{"compound": "orthorhombic Ge₄Se₃S", "space_group": "Pmn2₁", "method": "DFT (r2SCAN)", "electron DOS mass m_de [m_0]": 1.4, "effective density of states for electrons at room temperature [cm⁻³]": 4.2e+19, "CB1–CB2 separation [eV]": 0.00, "effective mass of a hole (m*_h) [m_0]": 0.40, "valence-band density-of-states effective mass [m_0]": 1.1, "effective density of states in the valence band at room temperature [cm⁻³]": 2.7e+19}
{"compound": "C10H12Br10S8", "space_group": "P-1", "method": "r2SCAN+rVV10", "mean atomic volume [A^3/atom]": 17.9, "observed": "volume 18.07 Å³/atom (150 K, diffraction)"}
{"compound": "MgCuAu6", "space_group": "P4/mmm", "method": "DFT (r2SCAN)", "shear modulus of elasticity [GPa]": 23.0, "modulus of elasticity in tension [GPa]": 65.4, "Poisson's ratio": 0.42, "ρ_calc [g/cm3]": 15.8, "B [GPa]": 141, "universal anisotropy index A^U": 0.68}
{"compound": "trigonal HgP₂", "space_group": "P3̄m1", "method": "r2SCAN+rVV10", "ΔH_f [eV/atom]": 0.04}
{"compound": "tetragonal Co₃AuAl₄", "space_group": "P4/mmm", "method": "DFT (r2SCAN)", "magnetic moment [μB/atom]": 0.31}
{"compound": "triclinic Sr₃Co₃N₅", "space_group": "P1̄", "method": "DFT (r2SCAN)", "shear modulus of elasticity [GPa]": 47.6, "modulus of elasticity in tension [GPa]": 124, "Poisson's ratio": 0.31, "ρ_calc [g/cm3]": 5.37, "B [GPa]": 106, "universal anisotropy index A^U": 0.41}
{"compound": "orthorhombic CaNi₅Si₃", "space_group": "Cmcm", "method": "DFT (r2SCAN)", "free-carrier plasma energy without interband screening [eV]": 3.14, "lowest bare plasma energy over all polarisations [eV]": 2.77, "ħω of the lowest plasmon [eV]": 17.60, "−ε′/ε″ (633 nm)": 0.29, "opaque-surface solar absorptance α_sol [%]": 41, "luminous transmittance of a 10 nm thick film [%]": 29}
{"compound": "tetragonal ZrRu₄Al₃", "space_group": "P4/mmm", "method": "DFT (r2SCAN)", "partial DOS of Zr 4d states at E_F per eV and Zr atom": 0.20, "partial DOS of Ru 4d states at E_F per eV and Ru atom": 1.18, "partial DOS of Al 3p states at E_F per eV and Al atom": 0.18}
{"compound": "monoclinic Ag₂MnSb₂S₆", "space_group": "C2/m", "method": "DFT (r2SCAN)", "incompressibility [GPa]": 57}
{"compound": "ZnMn5Cl12", "space_group": "C2/m", "method": "r2SCAN+U+rVV10", "average electron effective mass [m_0]": 1.60}
{"compound": "tetragonal CaAg₂GeS₄", "space_group": "I4̄2m", "method": "DFT (r2SCAN)", "ΔH_f [eV/atom]": -0.81}
{"compound": "orthorhombic Y₆Ir₅Au", "space_group": "Immm", "method": "DFT (r2SCAN)", "mean Bader basin volume V_Bader of Y [Å^3]": 13.9, "mean Bader basin volume V_Bader of Ir [Å^3]": 27.1, "mean Bader basin volume V_Bader of Au [Å^3]": 25.8}
{"compound": "hexagonal Mn₂AlC", "space_group": "P6₃/mmc", "method": "DFT (r2SCAN)", "distance between the nearest manganese and carbon atoms [angstrom]": 1.98, "distance between the nearest manganese and aluminum atoms [angstrom]": 2.68}
{"compound": "tetragonal KTlH₂Cl₄", "space_group": "I422", "method": "DFT (r2SCAN)", "ΔH_f [eV/atom]": -1.17}
{"compound": "tetragonal AuSn₅Te₄", "space_group": "I4/mmm", "method": "r2SCAN+rVV10", "partial DOS of Au 5d states at E_F per eV and Au atom": 0.063, "partial DOS of Sn 5s states at E_F per eV and Sn atom": 0.062, "partial DOS of Sn 5p states at E_F per eV and Sn atom": 0.32, "partial DOS of Te 5s states at E_F per eV and Te atom": 0.017, "partial DOS of Te 5p states at E_F per eV and Te atom": 0.15}
{"compound": "DyAg(C2O4)(SO4)·H2O", "space_group": "C2/m", "method": "hybrid DFT (HSE06)", "remark": "4f levels left out", "calculated smallest direct band-gap energy E_g,dir [eV]": 4.66}
{"compound": "triclinic C₁₀H₁₀N₂S₆", "space_group": "P1̄", "method": "r2SCAN+rVV10", "average electron effective mass [m_0]": 1.90}
{"compound": "monoclinic Ca₂FeSbO₆", "space_group": "P2₁/m", "method": "r2SCAN+U", "elastic stiffness constant C46 [GPa]": -0.7}
{"compound": "MnHf3Te8", "space_group": "R-3m", "method": "r2SCAN+rVV10", "centre of gravity of the occupied Te 5p states with respect to the Fermi energy [eV]": -2.53}
{"compound": "orthorhombic FePd₅Zn₂", "space_group": "Pbam", "method": "DFT (r2SCAN)", "electron occupation of the 3d subshell per iron atom": 6.4, "centre of gravity of the occupied Fe 3d states with respect to the Fermi energy [eV]": -4.07, "electron occupation of the 4d subshell per palladium atom": 9.5, "centre of gravity of the occupied Pd 4d states with respect to the Fermi energy [eV]": -3.00, "electron occupation of the 3d subshell per zinc atom": 10, "centre of gravity of the occupied Zn 3d states with respect to the Fermi energy [eV]": -7.18}
{"compound": "Sr5Ta4O15", "space_group": "P-3m1", "method": "r2SCAN+SOC", "spin-orbit-induced spin splitting in the valence band [meV]": 0.00, "α (VB spin splitting) [eV Å]": 0.00, "conduction-band spin-orbit splitting Δ_SO [eV]": 0.35, "conduction-band spin splitting Δ_c [meV]": 0.00, "SOC-induced spin-splitting parameter α (conduction band) [eV Å]": 0.00}
{"compound": "rhombohedral Ag₂Mn(BO₃)₂", "space_group": "R3̄", "method": "r2SCAN+U", "Pugh ratio (K/G)": 3.30, "speed of longitudinal sound waves [km/s]": 5.71, "shear-wave speed c_s [km/s]": 2.65, "mean sound velocity v_m [km/s]": 2.99, "T_Debye [K]": 406, "minimal lattice thermal conductivity (k_min) [W m-1 K-1]": 1.3}
{"compound": "Ti4VZn", "space_group": "C2/m", "method": "DFT (r2SCAN)", "mean local plus induced spin moment per V atom [μ_B]": 3.45}
{"compound": "tetragonal MgRhCu₂", "space_group": "P4/mmm", "method": "DFT (r2SCAN)", "Re(ε) at 633 nm": -2.9, "imaginary permittivity ε″ at 633 nm": 20}